First-principles data

When MoCuNi2 [I-4m2] is calculated with AM05, the theoretical bandgap is 0.00 eV.
When GaAl₂BN₄ [I4̄, #82] (ε_biax = -2% in the (001) plane) is calculated with PBEsol, the ε_zz (z normal to the (001) plane) is 1.999 %.
When CaPd₂Zn₂ [I4/mmm, #139] is calculated with HSE12, the mean atomic volume is 19.1 Å^3/atom.
We ran r2SCAN on Ga₂AlBAs₄ [P4̄2m, #111] and found that its formation energy per atom is -0.29 eV per atom.
When Pt₅CdP [P4/mmm, #123] is calculated with HSE06, the lowest zone-center optical phonon frequency (negative if imaginary) is 58.39 cm⁻¹.
We ran PBEsol on hexagonal Ga₂S₃ (+2% equibiaxial strain in (112̄0), other strain components zero) (remark: without LO-TO splitting) and found that its highest-frequency Γ mode without LO–TO splitting is 391 cm⁻¹. Experimentally, unstrained Ga2S3 (Cc) has a highest zone-centre phonon of 411 cm⁻¹ (powder, infrared spectroscopy).
We ran PBEsol on chalcostibite CuSbS2 [Pnma] (+1% uniaxial strain along [001]) and found that its mean atomic volume is 20.1 Å^3/atom. In experiments on unstrained CuSbS2 (Pnma), the volume is 20.70 Å³/atom (diffraction).
When Rb₂LiMoF₆ [Fm3̄m, #225] (in the unit cell of K₂LiMoF₆) is calculated with PBEsol+DMFT, the maximum long-time d-shell magnetic moment in the paramagnetic phase is 2.854 μB and the max. instantaneous d moment is 2.952 μB.